Simulation summary

monoclinic C2H6N4Se2 in P21/c, +1.5% (001) biaxial strain by HSE06+D3(BJ) -> theoretical smallest direct gap 2.095 eV, hole mass (harmonic mean over directions) 1.261 m_e, energy relative to the unstrained cell 0.447 meV/atom, mean in-plane stress, positive in tension 0.396 GPa
tetragonal Sn2MgCaP4 in I-4 by GGA-PBEsol -> theoretical smallest direct gap 1.136 eV
RhSbS in Pmn21, -0.75% uniaxial strain along [100] by rSCAN (remark: doubtful: the gap is so narrow that the bands may be crossed or inverted) -> theoretical smallest direct gap 1.026 eV
cubic aluminum nitride (AlN) in Fm-3m, under uniaxial strain of -1% in the [110] direction by HSE12 -> theoretical smallest direct gap 8.047 eV, hole mass (harmonic mean over directions) 0.562 m_e, energy relative to the unstrained cell 1.616 meV/atom, uniaxial stress, positive in tension -6.331 GPa [expt.: AlN (F-43m): smallest direct gap = 5.93 eV (film, spectroscopic ellipsometry)]
tetragonal YOF in P4/nmm by GGA-PBEsol -> theoretical smallest direct gap 5.290 eV [expt.: YOF (R-3m): band gap = 7.2 eV (powder)]
tetragonal AlGa3In4As8 in P-4m2 by r2SCAN0 -> theoretical smallest direct gap 1.690 eV, median energy of the optical transitions 5.475 eV
monoclinic Sn3TiS6Se2 in C2, at a pressure of 1 GPa by HSE -> theoretical smallest direct gap 0.904 eV
monoclinic antimony trioxide (Sb2O3) in P21/m by vdW-DF2 -> theoretical smallest direct gap 3.063 eV [expt.: Sb2O3 (orthorhombic, Pccn): optical gap = 3.3 eV]